First-principles data

| compound | symmetry | lab value | method | volume [A^3/atom] |
|---|---|---|---|---|
| cubic rubidium selenide | - | volume = 42.97 Å³/atom (diffraction) | r²SCAN+D4 | 43.1 |
| B11 TiAu | P4/nmm | TiAu (Pm-3m): volume = 17.23 Å³/atom (diffraction) | PET-OMAD-S (machine-learned potential) | 16.4 |